First-principles data

formula; space group; system; experiment; theory; remark; result
SnCN2; Ima2; -; -; GGA-PBEsol; -; "density 6.291 g/cm³; average nearest-neighbour interatomic distance 1.684 Å; a-axis length 5.430 Å; lattice parameter b 7.274 Å; c-axis lattice parameter 4.243 Å; mean bond length between the C site and its 4 nearest neighbours 1.612 Å"
germanium (Ge); -; -; density 5.32 g/cm³ (diamond, 298 K), a = 5.657 Å (diamond); GGA-PBE; -; "density 5.032 g/cm³; average nearest-neighbour interatomic distance 2.497 Å; a-axis length 5.766 Å; mean bond length between the Ge site and its 4 nearest neighbours 2.497 Å"
niobium(III) nitride (NbN); No. 186; -; NbN (δ, cubic, B1 (rock-salt), Fm-3m): density 8.47 g/cm³ (calculated from X-ray lattice constants); GGA-PBEsol; -; "density 6.902 g/cm³; average nearest-neighbour interatomic distance 1.970 Å; a-axis length 3.155 Å; c-axis lattice parameter 5.969 Å; shortest Nb–X distance (X any atom) 1.970 Å"
Cr3Pb; No. 223; -; -; GGA-PBEsol; doubtful; "density 10.88 g/cm³; average nearest-neighbour interatomic distance 2.473 Å; a-axis length 4.804 Å; mean bond length between the Pb site and its 12 nearest neighbours 2.686 Å"
CsCl-type CoTi; -; -; a = 2.991 Å; GGA-PBEsol; -; "density 6.950 g/cm³; average nearest-neighbour interatomic distance 2.550 Å; a-axis length 2.944 Å; mean bond length between the Ti site and its 8 nearest neighbours 2.550 Å"
BST 50/50 (BaSrTi2O6); No. 123; -; -; DFT-LDA; -; "density 5.853 g/cm³; average nearest-neighbour interatomic distance 2.097 Å; a-axis length 3.896 Å; c-axis lattice parameter 7.787 Å; mean bond length between the Ti site and its 6 nearest neighbours 1.948 Å"
Sr2HfSnO6; No. 87; -; -; r²SCAN; -; "density 7.018 g/cm³; average nearest-neighbour interatomic distance 2.171 Å; a-axis length 5.717 Å; c-axis lattice parameter 8.230 Å; mean bond length between the Hf site and its 6 nearest neighbours 2.060 Å"
Ba2SrSn3O9; No. 164; -; -; GGA-PBE; -; "density 6.616 g/cm³; average nearest-neighbour interatomic distance 2.249 Å; a-axis length 5.890 Å; c-axis lattice parameter 7.206 Å; mean bond length between the Sn site and its 6 nearest neighbours 2.082 Å"
CaFCl; No. 216; -; -; DFT-LDA; -; "density 2.865 g/cm³; average nearest-neighbour interatomic distance 2.611 Å; a-axis length 6.029 Å; mean bond length between the Ca site and its 8 nearest neighbours 2.611 Å"
MgZn2-type YRe2; -; -; a = 5.396, c = 8.819 Å (MgZn2 type (C14)); GGA-PBE; -; "density 13.65 g/cm³; average nearest-neighbour interatomic distance 2.826 Å; a-axis length 5.419 Å; c-axis lattice parameter 8.829 Å; mean bond length between the Y site and its 16 nearest neighbours 3.206 Å"
Zr2V3Ni; R-3m; -; -; GGA-PBEsol; -; "density 7.059 g/cm³; average nearest-neighbour interatomic distance 2.655 Å; a-axis length 4.992 Å; c-axis lattice parameter 12.88 Å; mean bond length between the Ni site and its 6 nearest neighbours 2.586 Å"
Ag2CoAl; P3m1; -; -; GGA-PBEsol; -; "density 8.593 g/cm³; average nearest-neighbour interatomic distance 2.564 Å; a-axis length 2.802 Å; c-axis lattice parameter 8.572 Å; mean bond length between the Ag site and its 12 nearest neighbours 2.808 Å"
V4ZnPbC2; No. 187; -; -; GGA-PBE; -; "density 7.802 g/cm³; average nearest-neighbour interatomic distance 2.249 Å; a-axis length 3.056 Å; c-axis lattice parameter 13.16 Å; mean bond length between the V site and its 3 nearest neighbours 2.043 Å"
BaCaZr2O6; No. 65; -; -; GGA-PBE; -; "density 5.231 g/cm³; average nearest-neighbour interatomic distance 2.221 Å; a-axis length 8.224 Å; lattice parameter b 8.360 Å; c-axis lattice parameter 4.209 Å; shortest Zr–X distance (X any atom) 2.087 Å"
Zr2GeSiO8; Cmm2; -; -; GGA-PBEsol; -; "density 5.373 g/cm³; average nearest-neighbour interatomic distance 1.874 Å; a-axis length 6.435 Å; lattice parameter b 6.484 Å; c-axis lattice parameter 6.091 Å; mean bond length between the Zr site and its 6 nearest neighbours 2.081 Å"
Rb2PtGe2; No. 164; -; -; r²SCAN; -; "density 4.041 g/cm³; average nearest-neighbour interatomic distance 2.762 Å; a-axis length 5.970 Å; c-axis lattice parameter 6.807 Å; Ge-site bond distance averaged over the first neighbor shell 2.181 Å"
MgHfB4; Pmmm; -; -; GGA-PBEsol; -; "density 7.095 g/cm³; average nearest-neighbour interatomic distance 2.017 Å; a-axis length 3.113 Å; lattice parameter b 3.454 Å; c-axis lattice parameter 5.355 Å; mean bond length between the Hf site and its 12 nearest neighbours 2.490 Å"
ordered Al0.75Ga0.25Bi; No. 215; under biaxial strain of -1% in the (001) plane; -; GGA-PBEsol; -; "density 6.471 g/cm³; average nearest-neighbour interatomic distance 2.738 Å; shortest Al–X distance (X in the first shell) 2.740 Å; maximum distance from Al to its first-shell neighbors 2.741 Å; strain component in the direction normal to (001) 1.117 %"
PtCuAl2; No. 123; -; -; GGA-PBEsol; -; "density 9.485 g/cm³; average nearest-neighbour interatomic distance 2.620 Å; a-axis length 4.079 Å; c-axis lattice parameter 3.289 Å; mean bond length between the Pt site and its 8 nearest neighbours 2.620 Å"
YBi2; Cmce; -; -; GGA-PBEsol; -; "density 9.591 g/cm³; average nearest-neighbour interatomic distance 3.139 Å; a-axis length 6.395 Å; lattice parameter b 6.275 Å; c-axis lattice parameter 17.50 Å; Bi-site bond distance averaged over the first neighbor shell 3.469 Å"
KPb2Br5; No. 140; -; KPb2Br5 (monoclinic, P21/c): density 5.619 g/cm³; r²SCAN; -; "density 5.502 g/cm³; average nearest-neighbour interatomic distance 3.028 Å; a-axis length 8.435 Å; c-axis lattice parameter 14.47 Å; mean bond length between the Pb site and its 8 nearest neighbours 3.199 Å"
La2MnAlO6; No. 12; -; -; GGA-PBEsol; -; "density 6.691 g/cm³; average nearest-neighbour interatomic distance 1.998 Å; a-axis length 9.262 Å; lattice parameter b 5.453 Å; c-axis lattice parameter 5.526 Å; cell angle beta (conventional cell) 125.9 degrees"
NaInGeF6; No. 216; -; -; GGA-PBEsol; -; "density 3.821 g/cm³; average nearest-neighbour interatomic distance 1.999 Å; a-axis length 8.262 Å; mean bond length between the In site and its 12 nearest neighbours 2.931 Å"
ordered Ta0.5Nb0.5P; No. 5; atomic ordering with C2 symmetry; -; GGA-PBEsol; -; "density 8.998 g/cm³; average nearest-neighbour interatomic distance 2.512 Å; a-axis length 4.691 Å; lattice parameter b 11.27 Å; c-axis lattice parameter 9.377 Å; cell angle beta (conventional cell) 90.00 degrees"
K2BiNbO6; No. 25; -; -; GGA-PBEsol; -; "density 5.740 g/cm³; average nearest-neighbour interatomic distance 2.147 Å; a-axis length 4.080 Å; lattice parameter b 8.142 Å; c-axis lattice parameter 4.146 Å; mean bond length between the Bi site and its 6 nearest neighbours 2.080 Å"
ordered ZnS0.5Se0.5; No. 46; -; -; GGA-PBEsol; -; "density 4.828 g/cm³; average nearest-neighbour interatomic distance 2.353 Å; a-axis length 7.776 Å; lattice parameter b 7.778 Å; c-axis lattice parameter 11.00 Å"
Ti3VS5Se3; P3m1; -; -; PBE+D3(BJ); -; "density 4.327 g/cm³; average nearest-neighbour interatomic distance 2.438 Å; a-axis length 3.322 Å; c-axis lattice parameter 23.77 Å; mean bond length between the Ti site and its 6 nearest neighbours 2.464 Å"
SrRuS3; No. 221; -; -; GGA-PBE; -; "density 4.412 g/cm³; average nearest-neighbour interatomic distance 2.572 Å; a-axis length 4.751 Å; mean bond length between the S site and its 2 nearest neighbours 2.375 Å"
GeHf5N8; No. 6; -; -; GGA-PBE; -; "density 8.150 g/cm³; average nearest-neighbour interatomic distance 2.013 Å; a-axis length 8.111 Å; lattice parameter b 3.514 Å; c-axis lattice parameter 8.610 Å; cell angle beta (conventional cell) 116.6 degrees"
β-carborundum; -; uniaxial strain ∥ [110]: -1.5%; unstrained SiC (β, cubic, F-43m): density 3.21 g/cm³ (theoretical); GGA-PBE; -; "density 3.205 g/cm³; average nearest-neighbour interatomic distance 1.884 Å; shortest C–X distance (X in the first shell) 1.884 Å; maximum distance from C to its first-shell neighbors 1.895 Å; average transverse strain 0.215 %"
PtAg2NiSi4; No. 6; -; -; GGA-PBE; -; "density 7.193 g/cm³; average nearest-neighbour interatomic distance 2.387 Å; a-axis length 5.352 Å; lattice parameter b 3.755 Å; c-axis lattice parameter 6.684 Å; cell angle beta (conventional cell) 90.80 degrees"
A15 niobium-three-tin; No. 223; -; density 8.92 g/cm³, a = 5.29 Å (β-W type, sintered at 1190 C); r²SCAN; -; "density 8.853 g/cm³; average nearest-neighbour interatomic distance 2.730 Å; a-axis length 5.303 Å; mean bond length between the Sn site and its 12 nearest neighbours 2.964 Å"